DFT results

At the r²SCAN+rVV10 level, Mg$_2$CdZnS$_4$ in I$\bar{4}$2m shows a formation energy of -1.25 eV per atom.

According to r²SCAN+U, La$_3$CuO$_6$ in P2/m has a formation energy of -3.03 eV per atom.

At the r²SCAN+D4 level, PtS2 in R-3m shows a formation energy of -0.44 eV per atom. When PtS2 (P-3m1) is measured, the formation enthalpy is -110 kJ/mol (at 298 K).

According to r2SCAN, V$_3$B$_4$ in Immm has a formation energy of -0.88 eV per atom. Measurements on it find a formation enthalpy of -486.6 kJ/mol, or -0.72047 eV/atom (298 K).

According to HSE06, Ba4SiP4 in P-43n has a formation energy of -1.13 eV per atom.

At the r²SCAN+D4 level, Y$_2$Te$_3$ (yttrium(III) telluride) in Fddd shows a formation energy of -1.70 eV per atom.

At the r²SCAN+rVV10 level, CdSn$_2$Bi$_2$ in I4/mmm shows a formation energy of 0.27 eV per atom.

According to r2SCAN, HoMgIn in P$\bar{6}$2m has a formation energy of -0.50 eV per atom.

At the r²SCAN+rVV10 level, CsCd$_4$P$_3$ in P4/mmm shows a formation energy of -0.29 eV per atom.

According to r2SCAN, Ga$_4$GeSb$_2$Te in I$\bar{4}$2m has a formation energy of -0.23 eV per atom.

According to PBEsol, Sc$_8$C$_2$N$_3$ in C2/m has a formation energy of -1.08 eV per atom.

At the HSEsol level, ZnBe$_2$Te$_3$ in Cc shows a formation energy of -0.52 eV per atom.

According to r²SCAN+rVV10, Ga$_2$V$_4$O$_9$ in P$\bar{3}$c1 has a formation energy of -2.48 eV per atom.

At the r2SCAN level, O3-type sodium chromium disulfide shows a formation energy of -1.27 eV per atom.

At the r2SCAN level, Cd3Se2S in Cc shows a formation energy of -0.78 eV per atom.

At the r2SCAN level, MgCr$_2$O$_4$ (magnesium chromite) in Fd$\bar{3}$m shows a formation energy of -2.64 eV per atom. Experiment gives MgCr2O4 (Fd-3m) a formation enthalpy of -1782.7 kJ/mol (298 K).